Simulation summary

With r2SCANh, we obtain for a Ca_{Pt} center (site 3 of 3) in platinum(II) sulfide (P42/m) (with 12.5% calcium) a computed widest gap near the Fermi level of 1.503 eV and a computed gap between filled and empty levels of 1.503 eV. Experiment gives undoped PtS (P42/mmc) a band gap of 1.4 eV (powder, diffuse reflectance).
Calculations on a neutral B_{As} center in AlB2P2As (Cmc21) (72-atom supercell) with HSE06 yield a computed widest gap near the Fermi level of 0.706 eV and a computed gap between filled and empty levels of 0.000 eV.
With HSE06, we obtain for Co substituting for Cu in CuTa2O6 (Imm2) (1 in 4) (remark: doubtful) a computed widest gap near the Fermi level of 2.654 eV. Measurements on undoped CuTa2O6 (phase not stated) find a band gap of 2.4 eV.
With HSE06, we obtain for Cu3Mo2O9 (P-1) a computed widest gap near the Fermi level of 3.227 eV, a computed gap between filled and empty levels of 3.227 eV and a largest spin moment on one atom of 0.765 μB. Experiment gives Cu3Mo2O9 (monoclinic P2_1/m, P21/m) an ordered moment of 0.57 μB (for Cu, 1.6 K, neutron powder diffraction).
With LDA, we obtain for silicon diselenide (P21/c) a computed widest gap near the Fermi level of 2.186 eV and a computed gap between filled and empty levels of 2.186 eV. Experiment gives SiSe2 (phase not stated) a band gap of 2.4 eV.
With HSE06, we obtain for Ti substituting for In in In2SSe2 (I41md) (1 in 12) (remark: doubtful) a computed widest gap near the Fermi level of 1.794 eV.
With HSE06, we obtain for a Bi_{Pb} center in PbB2ZrO6 (R-3) (1 of 7 replaced) a computed widest gap near the Fermi level of 3.666 eV, a net spin moment of the cell of 1 μB and a largest spin moment on one atom of 0.472 μB.
With HSE06, we obtain for a neutral V_{S} center in a sheet of germanium monosulfide (32-atom supercell) a computed widest gap near the Fermi level of 1.825 eV and a computed gap between filled and empty levels of 1.825 eV.
With GW (G₀W₀@r2SCAN), we obtain for a neutral Se_{i} center in ordered Hf0.8Ti0.2S0.8Se1.2 (P3m1) (45-atom supercell) a computed widest gap near the Fermi level of 0.734 eV and a computed gap between filled and empty levels of 0.734 eV.
Calculations on strontium orthostannate (P42/ncm) with optB86b-vdW yield a computed widest gap near the Fermi level of 2.987 eV and a computed gap between filled and empty levels of 2.987 eV. When Sr2SnO4 (Cmce) is measured, the optical gap is 4.6 eV (roughly, at an unstated temperature, by optical absorption).
Calculations on a Pd_{Cu} center in ordered CuBS1.5Se0.5 (C2) (1 of 8 replaced) with LC-ωPBE (remark: doubtful) yield a computed widest gap near the Fermi level of 6.095 eV.
Calculations on a Cs_{Ba} center (site 1 of 2) in KBa2TlI6 (R3) (1 of 8 replaced) with HSE06 yield a computed widest gap near the Fermi level of 3.734 eV, a computed gap between filled and empty levels of 0.614 eV, a net spin moment of the cell of 1 μB and a largest spin moment on one atom of 0.255 μB.
With HSE06+D3(BJ), we obtain for h-gallium telluride a computed widest gap near the Fermi level of 0.910 eV and a computed gap between filled and empty levels of 0.910 eV. Measurements on GaTe (P63/mmc) find a smallest direct gap of 1.45 eV (film, optical transmission).
With HSE06, we obtain for MgB4 (Pnma) a computed widest gap near the Fermi level of 0.704 eV and a computed gap between filled and empty levels of 0.704 eV.
With HSE06, we obtain for a F_{O} center (site 2 of 2) in ZnCr2SnO6 (R3) (1 of 24 replaced) a computed widest gap near the Fermi level of 1.793 eV, a computed gap between filled and empty levels of 0.114 eV, a net spin moment of the cell of 25 μB and a largest spin moment on one atom of 3.139 μB.
With AM05, we obtain for a Te_{Br} center in Ba2HgO2Br2 (C2/m) (1 of 8 replaced) a computed widest gap near the Fermi level of 2.092 eV and a computed gap between filled and empty levels of 0.184 eV.
Calculations on a neutral V_{Zn} center (site 2 of 3) in Cd3Zn3S2Se4 (Pm) (24-atom supercell) with r2SCAN yield a computed widest gap near the Fermi level of 1.469 eV and a computed gap between filled and empty levels of 0.000 eV.
Calculations on a Sr_{Cs} center in Cs2NaInH6 (Fm-3m) (1 of 8 replaced) with HSE06 yield a computed widest gap near the Fermi level of 1.951 eV and a computed gap between filled and empty levels of 0.000 eV.
With GAM, we obtain for a Ga_{B} center in hexagonal magnesium boron nitride (1 of 8 replaced) a computed widest gap near the Fermi level of 1.361 eV and a computed gap between filled and empty levels of 1.361 eV.
Calculations on a neutral Si_{Mn} center (site 2 of 2) in Na2MnSiSe4 (P-4) (32-atom supercell) with evGW@r2SCAN yield a computed widest gap near the Fermi level of 2.889 eV and a computed gap between filled and empty levels of 2.889 eV.
With r2SCAN, we obtain for a Ca_{K} center (3-fold site) in K7NbAs4 (Pmn21) (1 of 14 replaced) a computed widest gap near the Fermi level of 0.708 eV and a computed gap between filled and empty levels of 0.530 eV. Measurements on undoped K7NbAs4 (Pmn21) find a band gap of 1.8 eV.
Calculations on Al substituting for Ta in M-type GdTaO4 (C2/c) (1 in 4) with DSH yield a computed widest gap near the Fermi level of 3.630 eV, a computed gap between filled and empty levels of 2.649 eV, a net spin moment of the cell of 26 μB and a largest spin moment on one atom of 6.990 μB.
With MS0, we obtain for Y substituting for La in LaAlB2O6 (R-3) (1 in 4) a computed widest gap near the Fermi level of 5.538 eV and a computed gap between filled and empty levels of 5.538 eV.
With r2SCAN-L, we obtain for P substituting for O in alpha-TeO2 (P41212) (12.5% P) a computed widest gap near the Fermi level of 0.985 eV and a computed gap between filled and empty levels of 0.000 eV. In the lab, undoped TeO2 (P41212) shows an optical gap of 3.5 eV.